hexagonal gallium nitride
functional: HSEsol
theoretical Eg (direct): 2.925 eV
observed: band gap = 3.51 eV (wurtzite, 2 K)

monoclinic ordered In0.125Ga0.5Al0.375N (space group Cm)
functional: GGA-PBEsol
me*: 0.19 m0

tetragonal BiLi2PO6 (space group P4/m), 6 GPa
functional: GGA-PBE
cell volume per atom: 10.4 A^3/atom

kappa-Co3AlC (space group Pm-3m)
functional: GGA-PBE
calculated density: 6.967 g/cm^3
mean nearest-neighbor separation: 2.013 Å
cell length a: 3.719 Å
average of the 12 shortest interatomic distances from the Al site: 2.630 Å

monoclinic SnTiZr2S8 (space group P2/m)
functional: LDA
cell volume per atom: 20.2 A^3/atom

ZrGa2-type Al2Ti
functional: GGA-PBEsol
cell volume per atom: 15.6 A^3/atom
observed: volume = 16.09 Å³/atom (diffraction)

hexagonal WSTe (space group P6_3mc)
functional: PBE+D3(BJ)
elastic constant C33: 80.99 GPa
elastic constant C44: 28.61 GPa

trigonal PbSnMgBr6 (space group P312), 8 GPa
functional: r²SCAN
cell volume per atom: 27.1 A^3/atom

monoclinic strontium zinc tungstate (space group P2_1/c), +2% biaxial strain parallel to (001)
functional: LDA
cell length a: 5.672 Å
unit-cell parameter b: 5.659 Å
c-axis lattice parameter: 9.532 Å
calculated density: 7.020 g/cm^3
mean nearest-neighbor separation: 2.044 Å
minimum first-shell coordination distance d_min of O: 1.912 Å
observed: Sr2ZnWO6 (P21/c): a = 5.632 Å (powder XRD, on the paper's own axes)

WGeSi2O8 (space group P3)
functional: GGA-PBE
enthalpy of formation: -1.99 eV atom⁻¹

pyrochlore lead pyrotantalate (space group Fd-3m)
functional: mBJ
theoretical energy band gap: 1.93 eV

tetragonal Ni2Co2RuSi10 (space group I4mm), 4 GPa
functional: GGA-PBEsol
theoretical energy band gap: 0.00 eV

monoclinic W2ScCuO8 (space group P2)
functional: LDA
theoretical energy band gap: 0.91 eV

BaCo2Bi2O (space group P4/mmm)
functional: MACE-MPA-0 (machine-learned potential)
wavenumber of the lowest-lying optical phonon at the Brillouin zone centre (negative if imaginary): -140.0 cm-1

Hg4SSeTe2 (space group P3m1)
functional: r²SCAN
cell volume per atom: 31.7 A^3/atom

orthorhombic ordered CuCl0.5Br0.5 (space group Amm2)
functional: GGA-PBEsol
enthalpy of formation: -0.22 eV atom⁻¹

trigonal ordered In0.5Ga0.25Al0.25N (space group P3m1), +1.6% biaxial strain parallel to (0001)
functional: GGA-PBEsol
cell volume per atom: 13.4 A^3/atom

macedonite (lead titanate), +1% biaxial strain parallel to (001)
functional: r²SCAN
strain energy: 1.055 meV per atom
mean in-plane stress σ∥ (positive = tensile): 1.208 GPa

hexagonal ordered Nb0.5Ta0.5N (space group P-6m2), -0.5% biaxial strain parallel to (0001)
functional: GGA-PBE
cell length a: 2.961 Å
c-axis lattice parameter: 16.84 Å
calculated density: 11.76 g/cm^3
mean nearest-neighbor separation: 2.207 Å
minimum first-shell coordination distance d_min of Ta: 2.204 Å
first-shell Ta bond distance (max.): 2.220 Å

LiNaTa2O6 (space group P4/mmm)
functional: GGA-PBE
elastic constant C33: 446.0 GPa
elastic constant C44: 70.74 GPa
Poisson's ratio (Hill): 0.270
isotropic aggregate VP: 7.231 km s⁻¹
isotropic aggregate VS: 4.057 km s⁻¹
Debye temperature from elastic constants: 578.9 K

orthorhombic ordered Pb2SnS2Te0.5Se0.5 (space group Amm2), -0.5% biaxial strain parallel to (001)
functional: SevenNet-0 (machine-learned potential)
cell volume per atom: 29.4 A^3/atom

cadmium iodide, two-dimensional (2D) nanosheet
functional: r²SCAN
wavenumber of the lowest-lying optical phonon at the Brillouin zone centre (negative if imaginary): 50.12 cm-1

rhombohedral Nb2CN (space group R-3m), -1% biaxial strain parallel to (10-10)
functional: GGA-PBEsol
cell length a: 3.134 Å
c-axis lattice parameter: 15.19 Å
calculated density: 8.237 g/cm^3
mean nearest-neighbor separation: 2.175 Å
minimum first-shell coordination distance d_min of C: 2.152 Å
first-shell C bond distance (max.): 2.163 Å

WAl (space group P4/mmm)
functional: GGA-PBE
cell volume per atom: 15.5 A^3/atom